r2SCAN+D3(BJ) run on FrNa2AsO4 (I-42m, no. 121) finished: average volume per atom = 17.0 Å^3/atom
HSEsol run on SrPt5 (P6/mmm, no. 191) finished: average volume per atom = 18.1 Å^3/atom; vs experiment: volume = 18.35 Å³/atom (diffraction)
DFT (LDA) run on NbAuLi (Cmme, no. 67) finished: average volume per atom = 16.1 Å^3/atom
MACE-MPA-0 (machine-learned potential) run on WAg5 (R32) finished: average volume per atom = 17.4 Å^3/atom
hybrid DFT (HSE06) run on ZrSi3C4 (P-4m2, no. 115) finished: average volume per atom = 11.7 Å^3/atom
vdW-DF-cx run on CdHgZn2Se4 (P-42m) finished: average volume per atom = 26.1 Å^3/atom
DFT (r2SCAN) run on HfTiPd6Zn4 (I4/mmm, no. 139) finished: average volume per atom = 14.8 Å^3/atom
DFT (r2SCAN) run on LiCdSb (P6_3mc, no. 186) finished: average volume per atom = 24.5 Å^3/atom
SevenNet-l3i5 (machine-learned potential) run on V2Pt3Zn (P4/mmm, no. 123), +1.5% uniaxial strain along [001] finished: average volume per atom = 14.5 Å^3/atom
DFT-PBEsol run on BaS3 (P-42_1m, no. 113) finished: average volume per atom = 23.8 Å^3/atom; vs experiment: BaS3 (P21212): volume = 24.16 Å³/atom (diffraction)
hybrid DFT (HSE06) run on Nb2Cu (I4/mcm) finished: average volume per atom = 16.0 Å^3/atom
SevenNet-0 (machine-learned potential) run on YNi4In (F-43m, no. 216) finished: average volume per atom = 14.6 Å^3/atom
rVV10 run on Ge2SSe3 (Pm, no. 6) finished: average volume per atom = 22.9 Å^3/atom
DFT-PBEsol run on YIr2Ga2 (I4/mmm, no. 139) finished: average volume per atom = 17.4 Å^3/atom
hybrid DFT (HSE06) run on Ba3Ti2O6 (I4/mmm, no. 139) finished: average volume per atom = 15.6 Å^3/atom
HISS run on Ta3Nb5Au2 (Amm2, no. 38), at 8 GPa finished: average volume per atom = 17.0 Å^3/atom
SCAN+rVV10 run on Au2AsPO8 (C2), +1.2% uniaxial strain along [010] (remark: doubtful: it relaxed to a cell whose proportions differ from the given one's by over 8%) finished: average volume per atom = 14.1 Å^3/atom
DFT (r2SCAN) run on CdZn2HgSTe3 (Amm2, no. 38) finished: average volume per atom = 29.3 Å^3/atom
AM05 run on SrZn3O4 (Pm-3m, no. 221) finished: average volume per atom = 11.9 Å^3/atom
DFT-PBEsol run on LaPdGa6 (P4/mmm, no. 123) finished: average volume per atom = 18.6 Å^3/atom
hybrid DFT (HSE06) run on In5SnBiSb2Te (P1, no. 1) finished: average volume per atom = 36.4 Å^3/atom
DFT (r2SCAN) run on MgCd2S3 (I-4m2, no. 119), +0.5% uniaxial strain along [001] finished: average volume per atom = 24.5 Å^3/atom
PET-OMat-S (machine-learned potential) run on BaAlSn (P-6m2, no. 187) finished: average volume per atom = 32.8 Å^3/atom
DFT (LDA) run on Sc2Ga2AlAs5 (I-4m2) finished: average volume per atom = 24.2 Å^3/atom
hybrid DFT (HSE06) run on ZnCd2S2Se (P1) finished: average volume per atom = 21.9 Å^3/atom
DFT-PBEsol run on Cs3RbS2 (P-4m2, no. 115), at 0.5 GPa finished: average volume per atom = 40.6 Å^3/atom
r2SCAN+D3(BJ) run on Ta4Al (I4/m, no. 87) finished: average volume per atom = 17.6 Å^3/atom
PET-OMat-S (machine-learned potential) run on MgSbS2I (C2/m, no. 12) finished: average volume per atom = 26.1 Å^3/atom
MACE-MPA-0 (machine-learned potential) run on AgPbF6 (P-1, no. 2) finished: average volume per atom = 17.0 Å^3/atom
DFT (LDA) run on PbLaAgSeTe2 (Cmcm, no. 63) finished: average volume per atom = 28.2 Å^3/atom
EAM (force field) run on MgCuAl (Imma, no. 74) finished: average volume per atom = 16.8 Å^3/atom
PET-OMAD-S (machine-learned potential) run on InCu2Sn4 (R-3m, no. 166), +2% biaxial strain in the (11-20) plane finished: average volume per atom = 22.8 Å^3/atom